{"formula": "LiCu3TiS4", "sg": "Fmm2", "experiment": "LiCu3TiS4 (P-43m): band gap 2.23 eV (powder, diffuse reflectance)", "xc": "HSE06", "calculated band gap Eg [eV]": 2.42}
{"formula": "ZrOSe", "sg": "P213", "xc": "HSE06", "calculated band gap Eg [eV]": 2.95}
{"formula": "Na3Mn4Sb4", "sg": "I4mm, No. 107", "xc": "r2SCAN", "V/N [Å^3/atom]": 26.3}
{"formula": "Ag(NO2)2", "sg": "C2/m, No. 12", "xc": "r2SCAN", "ΔHf [eV/atom]": -0.15}
{"formula": "Bi3SbI2Br2", "sg": "Cm, No. 8", "xc": "r2SCAN with spin-orbit coupling", "proportion of conduction band edge spin polarization along one axis, r2SCAN meta-GGA [%]": 95, "valley splitting at the valence band maximum (r2SCAN) [meV]": 0.000}
{"formula": "NaSnC4", "sg": "P-3m1, No. 164", "xc": "r2SCAN+rVV10", "ΔHf [eV/atom]": -0.03}
{"formula": "BaAl2Ge2", "sg": "I4/mmm, No. 139", "xc": "the RPA on formation and cohesion (on PBEsol's orbitals)", "random-phase-approximation (RPA) formation energy [eV/atom]": -0.47, "cohesive energy in the random-phase approximation [eV/atom]": 3.57}
{"formula": "Ra2BiNbO6", "sg": "R-3", "xc": "HSE06", "ΔHf [eV/atom]": -2.43}